| compound | space group | case | functional | remark | result | measured |
|---|---|---|---|---|---|---|
| PtSnTiS₆ | P-31c, #163 | - | optB88-vdW | - | theoretical Eg 0.5 eV | - |
| MoSr₃Se₆ | P2₁/c, #14 | - | PET-MAD-S 1.6 (machine-learned potential) | - | average volume per atom 28 A^3/atom | - |
| ordered Mg₀.₅Zn₀.₅Ag₂SiS₄ | Amm2, #38 | - | r2SCAN | - | unit-cell parameter a 7.571 Å; cell parameter along the b axis 7.563 Å; lattice constant c 11.83 Å; density 4.089 g/cm^3; average nearest-neighbor distance 2.272 Å | - |
| CsO₂I | C2/c, #15 | - | MACE-MPA-0 (machine-learned potential) | - | average volume per atom 25 A^3/atom | - |
| MnNaKH₆ | P4₂/mmc, #131 | - | AM05 | - | magnetization M 0.3 μB/atom | - |
| FeCe₂Ge₄ | Amm2, #38 | -2% [100] uniaxial strain | r2SCAN | - | magnetization M 0.4 μB/atom | - |
| W₂ZnLa₂Ba₂O₁₂ | R-3, #148 | - | OFR2 | - | theoretical min. direct gap 3.346 eV | band gap = 3.75 eV (powder, diffuse reflectance) |
| Sn₃Ge₂Si₇ | P3m1, #156 | -1% biaxial strain parallel to (11-20) | r2SCAN+SOC | - | average volume per atom 24 A^3/atom | - |
| SnSeO | P3₁, #144 | -1% biaxial strain parallel to (0001) | PBEsol | - | reciprocal of the direction-averaged inverse hole effective mass 1.355 m_0; E_strain 0.686 meV/atom; ⟨σ∥⟩ (tension positive) -0.338 GPa | - |
| scandium pyrogermanate | C2/m, #12 | pressure: 9 GPa | G0W0+BSE | - | binding energy E_bind of the lowest momentum-direct exciton 1.014 eV; spectral position of the lowest-energy bright exciton 6.577 eV; refractive index at 589 nm including excitonic effects 1.870 | Sc2Ge2O7 (C2/m) at ambient pressure: refractive index = 1.847 |
| Pd₆Pt₂Fe | C2/m, #12 | +1.5% [001]/[010] shear strain | PBEsol | - | average DOS within approximately ±0.2 eV of the Fermi level 1.096 states/eV per atom; spin polarization P close to the Fermi level -8.17 %; maximum local spin moment 3.337 μ_B; E_strain 1.052 meV/atom; shearing stress 1.566 GPa | - |
| ordered Nb₀.₅Ta₀.₅Co₅ | P312, #149 | pressure: 1.5 GPa | PBEsol+DMFT | - | theoretical Eg 0.0 eV | - |
| Ga₂Ag₂ScSr | P-3m1, #164 | +2.25% [0001] uniaxial strain | optB86b-vdW | - | average DOS within approximately ±0.2 eV of the Fermi level 0.560 states/eV per atom; E_strain 2.497 meV/atom; uniaxial stress σ (positive in tension) 1.794 GPa | - |
| rhombohedral MoLu₆O₁₂ | - | - | MACE-MPA-0+D3(BJ) (machine-learned potential) | without LO-TO splitting | maximum zone-center phonon frequency (no LO-TO splitting) 724 cm⁻¹ | - |
| CrFe3Te4 | P-43m | - | MACE-MPA-0 (machine-learned potential) | - | average volume per atom 24 A^3/atom | - |
| NdCN2F | Cmcm | - | SevenNet-0 (machine-learned potential) | - | G_Hill 34.26 GPa; VRH Young's modulus 89.98 GPa; Poisson's ratio (Voigt–Reuss–Hill average) 0.313; polycrystalline longitudinal elastic wave velocity vl 4.923 km/s; speed of sound (shear waves, polycrystal) 2.567 km/s; ΘD (elastic) 363.8 K | - |
| lead sulfide | R3m, #160 | - | WC | - | reciprocal of the direction-averaged inverse hole effective mass 0.603 m_0 | PbS (Fm-3m): hole mass = 0.1 m_e |
| NaLiCa2Br6 | R3 | - | HSE06 | - | density 3.268 g/cm^3; average nearest-neighbor distance 2.833 Å; unit-cell parameter a 7.243 Å; lattice constant c 19.78 Å; mean bond length between the Br site and its 4 nearest neighbours 2.906 Å | - |
| Pd₄ZrHf₂Ge₂Si₂ | Immm, #71 | - | PET-OMat-S (machine-learned potential) | - | bulk modulus B0 157 GPa | - |
| ordered PbHg₂S₀.₅Se₂.₅ | P3m1, #156 | - | SOGGA11 | - | average volume per atom 35 A^3/atom | - |
| Cu₈Pd | I4/mmm, #139 | +2.4% [001] uniaxial strain | r2SCAN | - | mean lateral strain ε_lat -0.929 % | - |
| ordered Zr₀.₅Ti₀.₅NiSi | R3m, #160 | in the ZrTiPt₂Si₂ lattice | HSE06 | - | theoretical min. direct gap 1.372 eV; G_Hill 63.20 GPa; VRH Young's modulus 148.1 GPa; elastic stiffness coefficient c11 165.8 GPa; elastic stiffness coefficient c12 31.34 GPa; elastic stiffness coefficient c13 30.11 GPa | - |
| Ni₃PtFe₃Mn | Imm2, #44 | - | r2SCAN | - | unit-cell parameter a 3.709 Å; cell parameter along the b axis 3.726 Å; lattice constant c 14.13 Å; density 10.10 g/cm^3; average nearest-neighbor distance 2.528 Å; minimum distance from Fe to its nearest neighbors 2.499 Å | - |
| Co₇Mn | Fm-3m, #225 | (110) in-plane biaxial strain of +1%, no out-of-plane cell relaxation | SevenNet-l3i5 (machine-learned potential) | - | E_strain 2.224 meV/atom; ⟨σ∥⟩ (tension positive) 3.258 GPa | - |
| Cs2NaLi2Br5 | P1 | P1 order | LDA | doubtful: it includes the strain energy of another functional's geometry | energy per atom referenced to the C2/m atomic arrangement 22.61 meV/atom | - |
| PtSbSe | P3m1, #156 | - | PBEsol | - | lowest optical-branch frequency at the BZ center (negative for an imaginary mode) 102.5 cm⁻¹ | - |
| Bi₂Se | P-3m1, #164 | - | rev-vdW-DF2 | - | average volume per atom 32 A^3/atom | - |
| Fe₃TiHfSb₂ | Cm, #8 | ordered R3m structure | LC-ωPBE | - | theoretical Eg 6.0 eV | - |
| Al₆WTi | C2/m, #12 | +1% [100] uniaxial strain | r2SCAN | - | theoretical Eg 0.0 eV | - |
| hexagonal diamond silicon | - | +1.5% [0001]/[1-100] shear strain | LDA | doubtful: the gap is so narrow that the bands may be inverted | conduction-band effective mass 0.27 m_0 | unstrained Si (Fd-3m): electron mass = 0.26 mₑ (a conductivity mass) |
| WTe2F | R-3m | - | WC | - | average DOS within approximately ±0.2 eV of the Fermi level 0.540 states/eV per atom; avg. Fermi velocity vF 4.164 10⁵ m/s | - |
| Ga₂Li₂YCa | P-3m1, #164 | - | HSE12s | - | average volume per atom 23 A^3/atom | - |